Simulation summary

Calculations on the (10-10) surface of Ti3Pd3Ge2Si (P-62m) (11.3 Å film) with HSE06 yield a work function φ of 3.63 eV. With LDA, we obtain for a neutral Y vacancy (9-fold site) in yttrium iodide Y2I3 (C2/m) (supercell size: 30 atoms, chemical potential limit: I-rich) (remark: doubtful: it includes the strain energy of another functional's geometry) a formation energy of -1.39 eV. With PBEsol, we obtain for a neutral O vacancy in rubidium tin oxide Rb2Sn2O3 (R-3m) (28-atom host supercell) a calculated widest gap in the density of states around EF of 0.354 eV and a calculated occupied-unoccupied gap of 0.354 eV. With r2SCAN, we obtain for intermetallic Ti3V2Mo (Cmmm) (remark: not the ground state; doubtful) a Ti–neighbour distance averaged over the 8 closest atoms of 2.722 Å. With HSE06, we obtain for the (100) facet of intermetallic NiAg2Al4 (I4mm) (t_film = 4.3 Å) a work function φ of 4.29 eV. With PET-OMat-S (machine-learned potential), we obtain for the (100) facet of nickel(II) selenide (P4_2/mnm) (t_film = 9.6 Å) an E_surf of 0.33 J m-2. Calculations on the (10-10) facet of thorium nitride fluoride (R-3m) (t_film = 6.9 Å) with r2SCAN yield an E_surf of 1.54 J m-2. With r2SCAN, we obtain for palladium monoselenide (P4_2/mmc) a mean atomic volume of 21.9 Å3/atom. In the lab, PdSe (P42/mbc) shows a volume of 19.50 Å³/atom (153 K, diffraction).